[revPBE] rutile magnesium fluoride: cell volume per atom = 12.0 Å^3/atom [lab value: volume 10.88 Å³/atom (diffraction)]
[LDA] ordered Ge0.75Sn0.25 in P-4m2, +1% biaxial strain in the (100) plane: cell volume per atom = 25.7 Å^3/atom
[GGA-PBE] BaLa3SSb3 in P-6m2, at 3 GPa: cell volume per atom = 37.5 Å^3/atom
[GGA-PBEsol] RuAl2 in P-3m1: cell volume per atom = 14.7 Å^3/atom
[PET-MAD-S 1.6 (machine-learned potential)] anti-ReO3 copper(I) nitride: cell volume per atom = 13.4 Å^3/atom [lab value: volume 13.87 Å³/atom (diffraction)]
[LDA] niobium (Nb) in I4/mmm: cell volume per atom = 17.4 Å^3/atom [lab value: Nb (Im-3m): volume 18.56 Å³/atom (diffraction)]
[r²SCAN] Hf2Nb3N5 in R-3m: cell volume per atom = 11.1 Å^3/atom
[SevenNet-0 (machine-learned potential)] Hf2NbO8Zr in R3m: cell volume per atom = 10.9 Å^3/atom